Simulation summary

| Crystal | Space group | Case | Functional | Result | measured |
|---|---|---|---|---|---|
| rhombohedral Ta2W4Mo intermetallic | R-3m, #166 | - | EAM (force field) | mean atomic volume 16.4 Å³/atom | - |
| hexagonal Ti2TaC (titanium tantalum carbide) | P6_3/mmc, #194 | - | PBEsol+DMFT | calculated electronic band gap 0.00 eV | - |
| monoclinic CaV2O6 (calcium metavanadate) | C2/m, #12 | [010] axis strained uniaxially by -1.5% | r2SCAN | lattice parameter a 10.15 Å; b-axis length 3.587 Å; c lattice constant 7.201 Å; volumetric mass density 3.092 g/cm³; mean nearest-neighbor separation 1.778 Å; min. Ca–1NN distance 2.333 Å | CaV2O6 (C2/m): a = 10.049, b = 3.671, c = 7.033 Å (powder XRD, on the paper's own axes) |
| hexagonal CGeY2 | P6_3/mmc, #194 | - | PBEsol | mean atomic volume 20.3 Å³/atom | - |